Calculations on tetragonal Co1 Mn4 Ni4 Pt1 (P4/m) (+3% biaxial strain in the (001) plane) with PBEsol (remark: not the ground state) yield a magnetic moment of 1.68 μB/atom.

With r²SCAN, we obtain for tetragonal Co1 Fe1 Ti10 (I4/mmm) a DOS within ~0.4 eV of E$_{F}$ of 1.210 states/eV per atom.

Calculations on tetragonal Mn1 Pd6 Rh1 (P4/mmm) with r²SCAN (remark: doubtful) yield a magnetic moment of 0.00 μB/atom.

Calculations on monoclinic Au2 Pd6 V1 (C2/m) (+4.5% shear strain between [001] and [010]) with r²SCAN yield a DOS within ~0.2 eV of E$_{F}$ of 0.788 states/eV per atom, a spin polarization around the Fermi energy of 34.10 %, a maximum spin magnetic moment on a single atom of 1.910 Bohr magnetons, a total energy per atom referenced to zero strain of 7.864 meV/atom and a shear stress σ$_{s}$ of 3.632 GPa.

With PET-OMAD-S (machine-learned potential), we obtain for triclinic Nb3 O10 V1 (P1) (+1.6% biaxial strain in the (001) plane) a total energy per atom referenced to zero strain of 3.656 meV/atom and an average of the two in-plane principal stresses (tension taken as positive) of 3.043 GPa.

Calculations on monoclinic Al4 As1 P1 Sb2 (Cm) (+3% uniaxial strain along [001]) with HSE06 yield a calculated bandgap energy of 1.39 eV.

With r2SCAN+D3(BJ), we obtain for C5H4N2O2 (P21/m) (at 2 GPa) a calculated bandgap energy of 3.01 eV.

Calculations on SrY2S3 (P-3m1) (P-3m1 order with 17% unlike pairs) with WC yield a DOS within ~0.4 eV of E$_{F}$ of 0.333 states/eV per atom.

Calculations on monoclinic Mg3 Se2 Sn3 Te4 (C2/m) with HSE06 yield a unit-cell parameter a of 18.59 Å, a b of 4.277 Å, a c lattice constant of 8.633 Å, a density ρ of 5.468 g/cm3, a mean nearest-neighbour distance of 2.908 Å and a ∠(a, c) of the conventional cell of 103.8 degrees.

With Stillinger-Weber (force field), we obtain for trigonal ordered ZnS$_{0.5}$Se$_{0.5}$ (P3m1) a stiffness matrix element C44 of 35.41 GPa, a Poisson's ratio from the Hill-averaged bulk and shear moduli of 0.320, a polycrystalline longitudinal sound velocity of 5.255 km s⁻¹, an aggregate shear-wave velocity V$_{S}$ of 2.706 km s⁻¹ and a Debye temperature Θ$_{D}$ from the average sound velocity of 324.9 K.

Calculations on Na2CAs2 (I4/mmm) with SCAN0 yield a strong-absorption onset (α = 10 μm⁻¹) of 2.232 eV, a reflectance at 589 nm of 28.38 %, a n at 589 nm of 3.277, an imaginary part of the refractive index at 589 nm of 0.096, a n at 193 nm of 1.378 and an imaginary part of the refractive index at 193 nm of 0.780.

With HSEsol, we obtain for orthorhombic Ag2 Fe1 S4 Sn1 (Fmm2) (+1% biaxial strain in the (001) plane) a calculated bandgap energy of 1.35 eV.

Calculations on monoclinic ordered HfS$_{1.5}$Te$_{0.5}$ (C2/m) (-1% uniaxial strain along [010]) with HSE06+D3(BJ) yield a calculated minimum direct band gap of 0.447 eV.

With MACE-MPA-0 (machine-learned potential), we obtain for monoclinic Ba2 Lu2 O5 (C2/m) a volume per atom of 18.3 A^3/atom.

Calculations on tetragonal Ag1 Co4 Ru5 (P4/mmm) (-2% uniaxial strain along [100]) with HSE06 (remark: doubtful) yield a magnetic moment of 1.67 μB/atom.

With PBEsol+SOC, we obtain for UAu4Al (F-43m) a DOS within ~0.2 eV of E$_{F}$ of 1.277 states/eV per atom, a maximum spin magnetic moment on a single atom of 2.109 Bohr magnetons and a maximum absolute local orbital moment of 3.032 Bohr magnetons.

Calculations on tetragonal Na2 Se4 Sn1 Zn1 (I$\bar{4}$2m) (at 2 GPa) with WC yield a harmonic average of the effective mass of holes over crystal directions of 0.541 mₑ.

With r²SCAN, we obtain for orthorhombic As4 B1 Ga4 N1 (Imm2) a volume per atom of 18.5 A^3/atom.

With CHGNet 0.3.0 (machine-learned potential), we obtain for A15 Ta3Au (Pm-3n) (+1.2% uniaxial strain along [110]) a total energy per atom referenced to zero strain of 0.805 meV/atom and a σ (uniaxial, tension positive) of 1.229 GPa.

Calculations on tetragonal N1 Nb1 Zr1 (P4/nmm) with PET-OMat-S (machine-learned potential) (remark: without LO-TO splitting) yield a highest optical phonon frequency at Γ of 514 cm^-1.

With optB88-vdW, we obtain for orthorhombic Cs1 Ga1 Te2 (Ama2) (+2.25% shear strain between [100] and [001]) an average electron effective mass of 0.75 mₑ.

Calculations on monoclinic Au1 La1 Te4 Zn2 (P2/m) with PBEsol yield a volume per atom of 26.2 A^3/atom.

With RPA@r2SCAN, we obtain for NaCrS2 (P-3m1) (remark: doubtful: it includes the strain energy of another functional's geometry) an E$_{f}$ of -1.27 eV/atom.

Calculations on orthorhombic B1 C1 Ti4 (Imma) (at 16 GPa) with MS-B86bl yield a calculated bandgap energy of 0.00 eV.

Calculations on monoclinic Ag5 Ni3 (P2/m) with PBEsol yield a lowest zone-centre optic mode frequency (negative when imaginary) of 57.46 cm^-1.

With HSE06+D3(BJ), we obtain for triclinic C$_{16}$H$_{12}$N$_{2}$O$_{8}$PtS$_{4}$ (P$\bar{1}$) (at 4 GPa) (remark: doubtful: the cell isn't fully relaxed) a calculated minimum direct band gap of 2.117 eV.

In the lab, Xe (solid, Fm-3m) shows a refractive index of 1.49 (at 488 nm, 60 K). With LAK, we obtain for cubic Xe (Fm$\bar{3}$m) a strong-absorption onset (α = 10 μm⁻¹) of 7.139 eV, a reflectance at 589 nm of 4.006 %, a n at 589 nm of 1.500, an imaginary part of the refractive index at 589 nm of 0.000, a n at 193 nm of 1.806 and an imaginary part of the refractive index at 193 nm of 0.011.

With HSE06, we obtain for monoclinic Fe5 Pt1 (C2/m) (no spin) a volume per atom of 11.0 A^3/atom.

With MACE-MPA-0 (machine-learned potential), we obtain for monoclinic Ag1 Au3 Ba2 Mg2 Zn2 (C2) an E$_{f}$ of -0.44 eV/atom.

When unstrained Ta2VO6 (P42/mnm) is measured, the volume is 11.05 Å³/atom (diffraction). Calculations on Ta2VO6 (P42/mnm) (+3% biaxial strain in the (001) plane) with PBEsol (remark: not the ground state) yield a volume per atom of 11.8 A^3/atom.

Calculations on rhombohedral Be2 Hg3 S5 (R3m) (-3% uniaxial strain along [0001], other dimensions held) with PBEsol yield an average electron effective mass of 0.08 mₑ.

Calculations on tetragonal As2 Ca1 Mg1 Rb2 (P$\bar{4}$m2) with LDA yield a calculated bandgap energy of 1.18 eV.